Simulation summary

In the lab, NO2 (Im-3) shows a highest zone-centre phonon of 1724 cm⁻¹ (Raman). HSE06+D3(BJ) gives cubic nitrogen dioxide in Im-3, #204 (remark: without LO-TO splitting) an ω_max(Γ) of 1867 cm^-1.